| crystal | symmetry | system | functional | remark | result | experimental value |
|---|---|---|---|---|---|---|
| Nb2VNi | Ama2 | -1.6% uniaxial strain along [010] | r2SCAN meta-GGA | - | volume 15 Å³ per atom | - |
| HgSnBi₂ | Fm3̄m | 4.5 GPa | PET-OMAD-S (machine-learned potential) | - | volume 25 Å³ per atom | - |
| CaBi₂O₆ | P3̄1m | - | r2SCAN meta-GGA | doubtful: two programs disagree under PBEsol | calculated smallest direct gap 1.756 eV | - |
| NbIr | P2/m | - | SCAN | - | volume 16 Å³ per atom | NbIr (P4/mmm): volume 15.67 Å³/atom (diffraction) |